First-principles data

HfS2, nanosheet | GGA-PBEsol | calculated direct band gap 1.987 eV
Ba4PbSn5O15 (P4/mmm), +4.5% shear strain between [100] and [001] | GGA-PBE | electron band mass 0.17 m_0
TiTaRuCo (P4mm) | GGA-PBE (remark: doubtful) | electronic DOS in a window of about ±0.2 eV centered on the Fermi energy 0.689 states/eV per atom
NbW2HfSe8 (Pmm2) | MS2 (remark: doubtful: it includes the strain energy of another functional's geometry) | ΔH_f -0.74 eV atom⁻¹
Ta2O5 (Cmmm) | r2SCAN+rVV10 (remark: doubtful: it includes the strain energy of another functional's geometry) | ΔH_f -3.13 eV atom⁻¹ [experimental value: Ta2O5 (phase not stated): formation enthalpy = -2100 kJ/mol (298 K)]
TaHf2NbGe4 (Pmmm) | GGA-PBEsol | longest Ge bond length in the first coordination shell 3.110 Å
Sn2SeTe, sheet | rev-vdW-DF2 | ionization potential 4.23 eV
Co2Pd (I4/mcm) | SCAN (remark: doubtful: it includes the strain energy of another functional's geometry) | ΔH_f 0.41 eV atom⁻¹
CaAl2HfO6 (P4/mmm) | revPBE | average volume per atom 10.2 A^3/atom
SrHfO3 (Amm2) | HSE06@PBE | calculated direct band gap 5.892 eV [experimental value: SrHfO3 (Pnma): band gap = 6.1 eV (film, spectroscopic ellipsometry)]
Sr3CdNb2O9 (P-3m1) | GGA-PBE (remark: without LO-TO splitting) | maximum zone-center phonon frequency (no LO-TO splitting) 831 cm⁻¹
Li4GeCO6 (C2), at 4 gigapascals | r²SCAN | m_h* (harmonic average over directions) 1.942 m_0
TiCoAl (P3m1) | PET-OMat-S (machine-learned potential) | average volume per atom 14.2 A^3/atom
HfSiO4 (F-43m) | r²SCAN | calculated VBM–CBM gap 5.37 eV [experimental value: HfSiO4 (amorphous): band gap = 6.0 eV]
Mn2Fe4CdGe (R-3m) | GGA-PBE | a-axis lattice constant 4.138 Å | c-axis lattice parameter 20.54 Å | density 8.478 g cm⁻³ | average nearest-neighbor distance ⟨d_NN⟩ 2.461 Å
A-type Y2O3 (P-3m1) | LDA | ε(0) 17.8 [experimental value: Y2O3 (Ia-3): static permittivity = 15 (gate dielectric)]
AlW3 (Fm-3m) | r²SCAN (remark: doubtful: it includes the strain energy of another functional's geometry) | ΔH_f 0.14 eV atom⁻¹
Mg4MnO5 (I4/mmm), -2% biaxial strain in the (001) plane | rigid-ion Morse (force field) | average volume per atom 9.6 A^3/atom
CdPSe3 (R-3), biaxially strained by +1% in the (0001) plane | PET-OMAD-S+D3(BJ) (machine-learned potential) | energy relative to the unstrained structure 1.355 meV/atom | mean in-plane stress σ_∥ (positive = tensile) 0.960 GPa
ordered Mg0.5Zn0.5O (R-3m) | GGA-PBE | ΔE relative to C2/m 2.67 meV/atom
SnO (Cmc2_1) | PBE+D3(BJ) | average volume per atom 17.5 A^3/atom [experimental value: volume = 19.88 Å³/atom (diffraction)]
LuTaO4 (P-4m2) | GGA-PBE | m_h* (harmonic average over directions) 1.476 m_0
TiWN2 (R-3m), at 6 gigapascals | PET-OMat-S (machine-learned potential) | average volume per atom 9.8 A^3/atom
HfPbSi2O8 (I-4m2) | MACE-MPA-0 (machine-learned potential) (remark: without LO-TO splitting) | maximum zone-center phonon frequency (no LO-TO splitting) 918 cm⁻¹